formula; space group; expt.; functional; remark; result
Ca3Ga4Al2; C2/m; -; r²SCAN; -; volume 22 Å³/atom
GaAl3B2N6; P3m1; -; PBEsol; doubtful; effective mass of electrons 0.38 m_0
Cd₃Ge₅Se₂Te₆; Cm, No. 8; -; HSE06; doubtful: so small a gap may close between the k-points; theoretical energy band gap 0.1 eV
brannerite-type ZnV2O6; C2/m; band gap 2.09 eV (powder, diffuse reflectance); r²SCAN; -; theoretical energy band gap 2.5 eV